Computed values

When Ca2HfNbO6 [P4/mmm] is calculated with MACE-MPA-0 (machine-learned potential), the volume is 14 Å³/atom.
When Li3TaO4 (trilithium tantalate) [Pmn21] is calculated with HSE, the calculated band gap is 6.9 eV. In the lab, Li3TaO4 (alloy, Fm-3m) shows a band gap of 4.65 eV.
We ran WC on HfTeF2 [P4/mmm] and found that its volume is 23 Å³/atom.
We ran GGA-PBE on ordered Sn0.5Si0.5O2 [Cmmm] (-1.5% (001) biaxial strain) and found that its lattice constant a is 6.233 Å, its lattice constant b is 6.408 Å, its lattice constant c is 3.010 Å, its density is 5.822 g/cm³, its mean distance to the nearest neighbour is 1.841 Å and its shortest distance from Sn to its first shell of neighbours is 2.035 Å.
When SrFCl [P4/nmm] (lattice parameters set to BaFCl values) is calculated with GW (G0W0@PBEsol), the calculated smallest direct gap is 7.858 eV.
We ran GLLB-SC on Ca3AsPO8 [R3m] and found that its mean electron mass is 0.59 m_e.
When K2PtC2 [P-3m1] is calculated with PET-MAD-S 1.6 (machine-learned potential), the energy of formation is -0.2 eV/atom.
When SrCl2 (strontium dichloride) [Pnnm] is calculated with PET-OMAD-S (machine-learned potential), the volume is 33 Å³/atom. In experiments on SrCl2 (Fm-3m), the volume is 28.30 Å³/atom (diffraction).
When spinel cadmium gallium oxide [Fd-3m] is calculated with GGA-PBEsol (remark: doubtful: it includes the strain energy of another functional's geometry), the energy of formation is -1.7 eV/atom. Experimentally, CdGa2O4 (Fd-3m) has a formation enthalpy of -324.1 kcal/mol (298 K).
We ran GGA-PBEsol on V4Hf2C5 [R-3m] (lattice parameters set to Al4Hf2C5 values) and found that its density of states within about 0.4 eV of the Fermi level is 0.496 states/eV per atom.
When YLaSiGeO7 [P1] (+3.6% biaxial strain in (010), no Poisson relaxation) is calculated with MACE-MPA-0 (machine-learned potential), the energy relative to the unstrained cell is 27.14 meV/atom and the mean in-plane stress, positive in tension is 7.632 GPa.
We ran LDA+U on Cr4OTe3Cl4 [Pmm2] and found that its density of states within about 0.4 eV of the Fermi level is 0.286 states/eV per atom, its spin polarisation near the Fermi level is 63.08 % and its largest spin moment on one atom is 3.532 μB.
When elemental bismuth-IV (+5.4% [010]/[100] shear strain) is calculated with GGA-PBE (remark: doubtful: the k-mesh, or the interpolation on it, may be too coarse), the density of states within about 0.2 eV of the Fermi level is 0.550 states/eV per atom.
When ZrNb3N4 [R-3m] is calculated with GGA-PBEsol (remark: doubtful), the density of states within about 0.2 eV of the Fermi level is 0.456 states/eV per atom.
We ran rigid-ion Morse (force field) on Zr6TiGeO16 [C2] and found that its volume is 11 Å³/atom.
We ran PET-OMat-S (machine-learned potential) on Co2NBr [P3m1] and found that its lowest optical phonon at the zone centre (negative if imaginary) is 96.67 cm⁻¹.